CoRuAl2 (P4/mmm), 2 + 2 superlattice; GGA-PBEsol; computed Eg: 0.00 eV
w-boron nitride, +2% biaxial strain parallel to (10-10), zero out-of-plane strain; PET-OMat-S (machine-learned potential); frequency of the lowest Γ-point optical mode (negative values denote imaginary frequencies): 452.8 cm-1
Ti2CN (R-3m); GGA-PBEsol; phonon-limited in-plane resistivity ρab at 300 K: 11.95 μΩ·cm; 300 K lattice-scattering resistivity along c: 12.27 μΩ·cm; λ: 0.441; average distance an electron travels between collisions at 300 K: 7.492 nm
zinc blende ZnS (F-43m), -1.5% (001) biaxial strain; HSE06@PBE; computed Eg^dir: 3.411 eV [measured: unstrained ZnS (sphalerite, F-43m): band gap 3.7 eV (0 K)]
CoMoSi4 (P4/mmm); GGA-PBEsol; elastic stiffness constant C33: 504.4 GPa; elastic stiffness constant C44: 126.5 GPa; direction-averaged Drude plasma frequency: 4.035 eV; unscreened plasma energy in the basal plane: 4.384 eV; c-axis Drude plasma frequency: 3.224 eV; bulk resistivity × MFP, directional mean: 19.57 10⁻¹⁶ Ω m²
NbRu2Ti (Fm-3m); GGA-PBEsol; ΔEf: -0.46 eV atom⁻¹
cubic strontium chloride; GGA-PBEsol; bulk modulus K: 38 GPa [measured: bulk modulus 34.3 GPa (195 K, from ultrasonic pulse-echo elastic constants)]
hcp magnesium (P6_3/mmc), pressure: 2 GPa; GGA-PBE; V/N: 21.8 Å3/atom [measured: Mg (P63/mmc) at ambient pressure: volume 23.79 Å³/atom (diffraction)]
YScGaN3 (P3m1), on the lattice of YScInN3; LDA; hole effective mass mh* harmonically averaged over directions: 0.589 m_e
Zr2TaSbN4 (P-6m2); GGA-PBEsol (remark: without LO-TO splitting); maximum zone-center phonon frequency (no LO-TO splitting): 676 cm-1
C54 titanium disilicide (Fddd), +2% (001) biaxial strain; GGA-PBEsol; computed Eg: 0.00 eV [measured: unstrained TiSi2 (Fddd): band gap 0 eV (a metal, no gap)]
Ga4PN3 (P-43m); r2SCAN+D4; V/N: 13.3 Å3/atom
Li3Sb (Fm-3m), -0.8% biaxial strain in the (001) plane; LDA; computed Eg^dir: 2.706 eV [measured: Li3Sb (Fm-3m): smallest direct gap 3.1 eV (film, optical)]
scheelite-type PbWO4 (I41/a); r²SCAN; computed Eg: 3.38 eV [measured: band gap 3.9 eV (scheelite)]
rock salt hafnium nitride, pressure: 4.5 GPa; r²SCAN; V/N: 11.4 Å3/atom [measured: HfN (Fm-3m) at ambient pressure: volume 11.53 Å³/atom (diffraction)]
L21 ScAg2In; PET-OMAD-S (machine-learned potential); bulk modulus K: 92 GPa